{"compound": "Ta5TiC6", "space_group": "Cmmm", "system": "[100] axis strained uniaxially by +0.75%", "method": "PBEsol", "remark": "doubtful: the k-mesh, or the interpolation on it, may be too coarse", "lattice constant b [Å]": 13.22, "shortest distance from Ta to its first shell of neighbours [Å]": 2.179, "longest distance from Ta to its first shell of neighbours [Å]": 2.244}
{"compound": "boron phosphide", "space_group": "Fmm2", "method": "rev-vdW-DF2", "remark": "doubtful", "lattice constant b [Å]": 7.347}
{"compound": "ordered Hf0.5Zr0.5SnSe4", "system": "two-dimensional (2D) nanosheet, uniaxial strain ε_yy = +2.4%, y in-plane and ⊥ shortest lattice vector", "method": "PBEsol", "lattice constant b [Å]": 13.58, "shortest distance from Se to its first shell of neighbours [Å]": 2.655, "longest distance from Se to its first shell of neighbours [Å]": 2.796}
{"compound": "ordered Ge0.5Si0.5O2", "space_group": "Cc", "method": "PBE", "remark": "doubtful", "lattice constant b [Å]": 10.45, "mean distance to the nearest neighbour [Å]": 1.671}
{"compound": "TlGaTi2S6", "space_group": "Pmm2", "system": "(001) plane strained biaxially by +0.8%", "method": "PBEsol", "remark": "doubtful", "lattice constant b [Å]": 9.492, "lattice constant c [Å]": 4.946, "mean distance to the nearest neighbour [Å]": 2.334, "shortest distance from Ti to its first shell of neighbours [Å]": 2.133, "longest distance from Ti to its first shell of neighbours [Å]": 2.583}
{"compound": "CaHfPd4P4", "space_group": "C2/m", "system": "[010] axis strained uniaxially by -2%", "method": "PBE", "lattice constant b [Å]": 3.931}
{"compound": "ZnSO4", "space_group": "Pnma", "system": "-1.6% uniaxial strain along [010]", "method": "PBEsol", "lattice constant b [Å]": 6.571, "mean distance to the nearest neighbour [Å]": 1.567, "shortest distance from S to its first shell of neighbours [Å]": 1.473, "longest distance from S to its first shell of neighbours [Å]": 1.517, "experimental value": "ZnSO4 (Pnma): a = 8.58, b = 6.73, c = 4.77 Å (diffraction, on the paper's own axes)"}
{"compound": "Ta2O5", "space_group": "Pmmn", "system": "-1% biaxial strain in the (100) plane", "method": "PBE", "lattice constant b [Å]": 12.97, "lattice constant c [Å]": 3.870}
{"compound": "Br2Cl3F3", "space_group": "Cm", "system": "(001) plane strained biaxially by +2.25%", "method": "PBE+D3(BJ)", "remark": "doubtful", "lattice constant b [Å]": 6.779}
{"compound": "NaLiO8Cl2", "space_group": "Amm2", "system": "+2.4% biaxial strain in the (100) plane", "method": "PBE", "lattice constant b [Å]": 6.973, "density [g/cm³]": 2.227, "mean distance to the nearest neighbour [Å]": 1.594, "shortest distance from Li to its first shell of neighbours [Å]": 2.225, "strain normal to the (100) plane [%]": -1.127}
{"compound": "AgGaSSe", "space_group": "Pm", "system": "(010) plane strained biaxially by -2.25%", "method": "PBE+D3(BJ)", "lattice constant b [Å]": 3.867, "lattice constant c [Å]": 10.17, "density [g/cm³]": 6.487, "mean distance to the nearest neighbour [Å]": 2.499, "shortest distance from Ag to its first shell of neighbours [Å]": 2.472, "strain normal to the (010) plane [%]": 2.146}
{"compound": "KSrFe4As4", "space_group": "C2/m", "method": "PBEsol", "lattice constant b [Å]": 3.845, "lattice constant c [Å]": 7.666, "density [g/cm³]": 5.968, "mean distance to the nearest neighbour [Å]": 2.484, "β of the conventional cell [°]": 107.3}
{"compound": "Zn3GeO4", "space_group": "Cm", "system": "under 8 GPa", "method": "PBEsol", "lattice constant b [Å]": 5.338, "density [g/cm³]": 5.871, "change in volume [%]": -7.566}
{"compound": "CoNi3Si4", "space_group": "Pm", "method": "PBEsol", "remark": "doubtful", "lattice constant b [Å]": 3.241}
{"compound": "MoCrO4", "space_group": "Cmmm", "method": "PBE", "remark": "doubtful: the cell's symmetry or starting geometry may have kept it from a lower structure", "lattice constant b [Å]": 6.739, "lattice constant c [Å]": 2.862, "density [g/cm³]": 5.576, "mean distance to the nearest neighbour [Å]": 1.946}
{"compound": "CuAuBrI", "space_group": "Pmm2", "system": "at 6 GPa", "method": "PBEsol", "remark": "doubtful", "lattice constant b [Å]": 4.058, "lattice constant c [Å]": 6.023}
{"compound": "lithium nickelate", "space_group": "C2/m", "system": "(100) plane strained biaxially by +3%", "method": "PBEsol", "lattice constant b [Å]": 2.855, "lattice constant c [Å]": 5.189, "density [g/cm³]": 4.744, "mean distance to the nearest neighbour [Å]": 1.972, "strain normal to the (100) plane [%]": -2.752, "experimental value": "unstrained LiNiO2 (rhombohedral CsCl2I type, R-3m): density 4.81 g/cm³"}
{"compound": "BTO", "space_group": "Pm", "method": "PBEsol", "lattice constant b [Å]": 3.967, "density [g/cm³]": 6.044, "β of the conventional cell [°]": 90.02, "experimental value": "BaTiO3 (tetragonal, P4mm): density 5.9988 g/cm³ (single crystal, 298 K)"}
{"compound": "CuGaCl4", "space_group": "Cmmm", "method": "PBEsol", "remark": "doubtful", "lattice constant b [Å]": 8.898}
{"compound": "Ge5C3", "space_group": "Amm2", "system": "at 5 GPa", "method": "PBE", "lattice constant b [Å]": 6.957, "density [g/cm³]": 5.666, "mean distance to the nearest neighbour [Å]": 1.961, "shortest distance from Ge to its first shell of neighbours [Å]": 1.979, "longest distance from Ge to its first shell of neighbours [Å]": 2.106, "change in volume [%]": -4.469}
{"compound": "ScNbVMo", "space_group": "Pm", "system": "[100] axis strained uniaxially by +2.25%", "method": "PBE", "remark": "doubtful", "lattice constant b [Å]": 4.378, "lattice constant c [Å]": 5.519, "longest distance from Sc to its first shell of neighbours [Å]": 3.545}
{"compound": "Li4GeCO6", "space_group": "C2", "system": "under 8 GPa", "method": "r2SCAN", "lattice constant b [Å]": 5.220, "lattice constant c [Å]": 5.364, "density [g/cm³]": 3.270, "mean distance to the nearest neighbour [Å]": 1.616, "shortest distance from O to its first shell of neighbours [Å]": 1.260, "longest distance from O to its first shell of neighbours [Å]": 1.906}
{"compound": "VHf2TaO8", "space_group": "P2/m", "method": "PBE", "remark": "doubtful", "lattice constant b [Å]": 3.163}
{"compound": "barium tellurite", "space_group": "P21/m", "method": "PBEsol", "lattice constant b [Å]": 5.940, "lattice constant c [Å]": 7.037, "density [g/cm³]": 5.691, "mean distance to the nearest neighbour [Å]": 2.045, "β of the conventional cell [°]": 106.1, "experimental value": "a = 4.633, b = 5.943, c = 7.104 Å (X-ray diffraction, on the paper's own axes)"}